When unstrained Sr2FeTaO6 (P21/c) is measured, the volume is 12.57 Å³/atom (diffraction). According to SevenNet-0 (machine-learned potential), Sr2FeTaO6 (P4/mmm) (+0.8% uniaxial strain along [100]) has a volume of 13 Å³/atom.
At the optB86b-vdW level, VNbS4 (P-6m2) shows a density of states within about 0.2 eV of the Fermi level of 0.660 states/eV per atom and a largest spin moment on one atom of 0.899 μB.
According to r2SCAN, Li3Ag (Fm-3m) (+2.4% biaxial strain parallel to (001)) has a volume of 17 Å³/atom.
At the PBE level, TiNbO4 (I41md) shows a formation energy of -2.8 eV/atom.
According to PBE, Co4NiSi10 (C2/m) (+1.6% uniaxial strain along [001]) has a lattice constant a of 12.54 Å, a lattice constant b of 3.771 Å, a lattice constant c of 9.336 Å, a density of 4.920 g/cm³, a mean distance to the nearest neighbour of 2.315 Å and a shortest distance from Si to its first shell of neighbours of 2.303 Å.
At the PBEsol level, BaSrIrO4 (I4mm) (under biaxial strain of -3% in the (001) plane, other dimensions fixed) shows a mean distance to the nearest neighbour of 2.133 Å, a shortest distance from Ba to its first shell of neighbours of 2.518 Å and a longest distance from Ba to its first shell of neighbours of 2.840 Å.
At the HSE06@PBE level, Cd2TeSe (P-4m2) (under biaxial strain of -3.6% in the (110) plane, other dimensions fixed) shows a calculated band gap of 1.3 eV.
At the PBEsol level, Zn3In2Si3N8 (Pm) shows a mean electron effective mass of 0.22 m_e.